DFT results

| crystal | space group | system | method | remark | result | measured |
|---|---|---|---|---|---|---|
| MgPd₂Sn₂ | P4/nmm | - | DFT (PBEsol) | - | V/N 20 A^3/atom | - |
| Ir₂PtRuSi₄ | Pm | - | r2SCAN meta-GGA | - | density of states N(E) averaged over approximately EF ± 0.2 eV 0.226 states/eV per atom | - |
| GaAlN₂ | Cm | - | HSE06@PBE | - | theoretical smallest direct gap 4.014 eV | - |
| hexagonal perovskite cesium magnesium chloride | - | biaxially strained by -2.4% in the (0001) plane | HSE06@PBE | - | theoretical bandgap energy 6.6 eV | unstrained CsMgCl3 (P63/mmc): band gap 8.5 eV |
| Ge₃Sn | P-3m1 | (0001) in-plane biaxial strain of +1.6%, no out-of-plane cell relaxation | SevenNet-l3i5 (machine-learned potential) | - | ΔE vs. the undeformed cell 4.769 meV atom⁻¹; mean in-plane stress σ∥ (positive = tensile) 1.747 GPa | - |
| HfZrO₄ (HZO) | I4₁/a | - | DFT (PBE) | doubtful: it includes the strain energy of another functional's geometry | formation enthalpy -3.5 eV/atom | - |
| Sb₄S₃Te₃ | Immm | - | DFT (PBEsol) | - | formation enthalpy 0.0 eV/atom | - |
| PtCo3V2Si2 | Pm | - | PET-OMat-S (machine-learned potential) | - | lowest zone-center optical phonon frequency (negative if imaginary) 72.33 1/cm | - |
| Fe₃Co₂Cu₇ | P-4m2 | pressurized to 16 GPa | RPBE | - | net magnetization 0.9 Bohr magnetons per atom | - |
| hcp Zn | P63/mmc | +1.5% biaxial strain in the (11-20) plane | vdW-DF | - | lowest zone-center optical phonon frequency (negative if imaginary) 101.7 1/cm | - |
| β-silicon carbide | - | - | DFT (PBEsol) | doubtful: it includes the strain energy of another functional's geometry | formation enthalpy -0.3 eV/atom | formation enthalpy -62.7 kJ/mol, or -0.325 eV/atom (3C, 298 K) |
| GeFe2O4 | Fd-3m | - | DFT (PBEsol) | - | net magnetization 1.1 Bohr magnetons per atom | - |